formula & case & theory & volume [Å³/atom] & lab value \\
\hline
InN (indium nitride) & -2% (10-10) biaxial strain & PET-OMat-S (machine-learned potential) & 15.7 & unstrained InN (P63mc): volume = 15.39 Å³/atom (diffraction) \\